First-principles data

* Cr$_{2}$AgS$_{4}$ (space group C2/m), (001) surface plane, 15.8 Å thick film: GGA-PBEsol work function Φ 5.12 eV
* Ta5Ru (space group C2/m), (110) surface, 9.2 Å film: optB86b-vdW work function Φ 3.99 eV
* Y$_{2}$PdGa (space group Fm-3m), (110) surface plane, 12.4 Å thick film: rMS-RPBEl work function Φ 3.25 eV
* W$_{3}$Cr$_{2}$ (space group P4/mmm), (110) surface plane, 8.6 Å thick film: HSE work function Φ 4.94 eV
* Ir2RhAl8, (001) film, about 11 Å thick (on the ordered crystal's own axes), with Ga for the outermost Al: HSEsol (remark: doubtful) work function Φ 4.63 eV
* Co$_{2}$PtNi$_{4}$ (space group Imm2), (010) surface plane, 3.5 Å thick film: r²SCAN work function Φ 4.87 eV
* Ni3AsS, (010) film, about 13 Å thick (on the ordered crystal's own axes), with O for the outermost S: HSE work function Φ 5.20 eV
* titanium monoboride (space group Cmcm), (100) surface plane, 9.8 Å thick film: rMS-RPBEl work function Φ 3.66 eV
* Hf$_{2}$AlB$_{6}$ (space group P6/mmm), (10-10) surface plane, 13.9 Å thick film: optB88-vdW work function Φ 4.68 eV
* InGa$_{3}$Se$_{3}$S, Si-on-Ga substitution (next to 1 In, 1 S and 2 Se) in a sheet, substitution level 1/12: optPBE-vdW (remark: doubtful) work function Φ 4.13 eV
* Pt3CuAl2 (space group P4/mmm), (110) surface, 4.0 Å film: GGA-PBEsol work function Φ 4.94 eV
* CuTiGe (space group Pnma), (010) surface plane, 3.8 Å thick film: GGA-PBEsol work function Φ 4.32 eV
* Ti$_{5}$O$_{2}$ (space group C2/c), (001) surface plane, 13.4 Å thick film: GGA-PBEsol work function Φ 3.11 eV
* MnP-type iridium monosilicide, (010) surface plane, 6.5 Å thick film: vdW-DF3-opt1 work function Φ 4.98 eV [expt.: IrSi (Pnma): work function = 5.08 eV (photoemission in UHV)]
* Pt$_{8}$Ag (space group P-31m), (0001) surface plane, 6.8 Å thick film: HSE work function Φ 5.96 eV
* ZrCr$_{6}$Ge$_{6}$ (space group P6/mmm), (10-11) surface plane, 11.5 Å thick film: r2SCAN+rVV10 work function Φ 4.71 eV
* Au$_{2}$Cu$_{2}$SnBi (space group I4mm), (100) surface plane, 6.3 Å thick film: HSE work function Φ 4.39 eV
* HfIr2Zn (space group Fm-3m), (110) surface, 6.6 Å film: optB86b-vdW work function Φ 4.73 eV
* Hf$_{2}$GaN (space group P6$_{3}$/mmc), (10-10) surface plane, 8.3 Å thick film: HSE12 work function Φ 4.00 eV
* LaNi$_{2}$SnP (space group P4/nmm), (100) surface plane, 10.6 Å thick film: HSE work function Φ 3.77 eV
* MgPd$_{3}$Au$_{3}$ (space group P6$_{3}$/m), (10-10) surface plane, 12.8 Å thick film: vdW-DF3-opt2 work function Φ 5.08 eV
* TiCoAgAl (space group P4mm), (110) surface plane, 8.0 Å thick film: HSE work function Φ 4.16 eV
* MoCuAl$_{4}$ (space group P4/mmm), (101) surface plane, 6.7 Å thick film: HSE (remark: doubtful: the cells may differ in a second way, such as a distortion that only some of them made, so their differences needn't come from the stated change) work function Φ 4.30 eV
* TiNb$_{2}$Mo (space group F-43m), (110) surface plane, 4.5 Å thick film: GGA-PBEsol work function Φ 4.46 eV